In3AlSe5S (Pm)
functional: r2SCAN+rVV10
cell volume per atom: 26 Å³ per atom

cubic MgPt (P2_13, cubic)
functional: r²SCAN
cell volume per atom: 16 Å³ per atom

tetragonal CaTc2Si2 (I4/mmm, tetragonal)
functional: r²SCAN
cell volume per atom: 17 Å³ per atom

monoclinic KCuS2 (C2/c, monoclinic)
functional: r²SCAN
cell volume per atom: 27 Å³ per atom

orthorhombic La(CN2)F (Cmcm, orthorhombic)
functional: r²SCAN
cell volume per atom: 13 Å³ per atom

HgAs2 (P-3m1)
functional: r2SCAN+D4
cell volume per atom: 27 Å³ per atom

cubic SrMgRhH6 (F-43m, cubic)
functional: r²SCAN
cell volume per atom: 10 Å³ per atom

trigonal Na3NdBi2 (P-3m1, trigonal)
functional: r2SCAN+rVV10
cell volume per atom: 28 Å³ per atom

ScRh2Pb (I4/mmm)
functional: r²SCAN
cell volume per atom: 17 Å³ per atom

orthorhombic copper antimony disulfide (CuSbS2) (Pnma, orthorhombic)
functional: r²SCAN
cell volume per atom: 22 Å³ per atom
measured: volume = 20.70 Å³/atom (diffraction)

Ca2LaP2 (P-3m1)
functional: optB86b-vdW
cell volume per atom: 31 Å³ per atom

brannerite-type zinc metavanadate
functional: r²SCAN
cell volume per atom: 11 Å³ per atom
measured: ZnV2O6 (C2): volume = 11.07 Å³/atom (diffraction)

rhombohedral Rh2Te3 (R-3, rhombohedral)
functional: r²SCAN
cell volume per atom: 23 Å³ per atom

rhombohedral strontium fluorosilicate (SrSiF6) (R-3m, rhombohedral)
functional: r2SCAN+rVV10
cell volume per atom: 11 Å³ per atom

cubic GdOs4Sb12 (Im-3, cubic)
functional: r²SCAN
cell volume per atom: 24 Å³ per atom

KLiZnO2 (C2/m)
functional: r²SCAN
cell volume per atom: 13 Å³ per atom

rhombohedral Sn2I3Br (R-3m, rhombohedral)
functional: r2SCAN+rVV10
cell volume per atom: 39 Å³ per atom

tetragonal NaSn (P4/mmm, tetragonal)
functional: GGA-PBEsol
cell volume per atom: 25 Å³ per atom
measured: NaSn (I41/acd): volume = 29.73 Å³/atom (diffraction)

tetragonal BaCoPtGe2 (I-4m2, tetragonal)
functional: GGA-PBEsol
cell volume per atom: 20 Å³ per atom

rhombohedral Pd3Hg2S2 (R-3m, rhombohedral)
functional: r²SCAN
cell volume per atom: 19 Å³ per atom

tetragonal BaTiN2 (P4/nmm, tetragonal)
functional: r2SCAN+rVV10
cell volume per atom: 16 Å³ per atom

monoclinic Tl2MgZrS4 (C2/c, monoclinic)
functional: r²SCAN
cell volume per atom: 23 Å³ per atom

Li2BeH4 (Pc)
functional: r²SCAN
cell volume per atom: 9 Å³ per atom
measured: Li2BeH4 (P21/c): volume = 8.76 Å³/atom (293 K, diffraction)

tetragonal CsBrClF (P4mm, tetragonal)
functional: r2SCAN+rVV10
cell volume per atom: 31 Å³ per atom

cubic TbZn (Pm-3m, cubic)
functional: r²SCAN
cell volume per atom: 23 Å³ per atom
measured: volume = 22.86 Å³/atom (diffraction)

monoclinic LiAuI2 (C2/c, monoclinic)
functional: r2SCAN+rVV10
cell volume per atom: 31 Å³ per atom

cubic CAs2O5 (P2_13, cubic)
functional: r2SCAN+rVV10
cell volume per atom: 15 Å³ per atom

InBr (Fm-3m)
functional: r2SCAN+rVV10
cell volume per atom: 35 Å³ per atom
measured: InBr (Cmcm): volume = 32.67 Å³/atom (diffraction)

tetragonal LaSbO2Se (I4mm, tetragonal)
functional: r²SCAN
cell volume per atom: 19 Å³ per atom

orthorhombic Zn2Ge2AsP3 (Fmm2, orthorhombic)
functional: r2SCAN+D4
cell volume per atom: 20 Å³ per atom

monoclinic Tl2MgSiSe4 (C2, monoclinic)
functional: r2SCAN+rVV10
cell volume per atom: 28 Å³ per atom

cubic HoAg2Ga (F-43m, cubic)
functional: r²SCAN
cell volume per atom: 19 Å³ per atom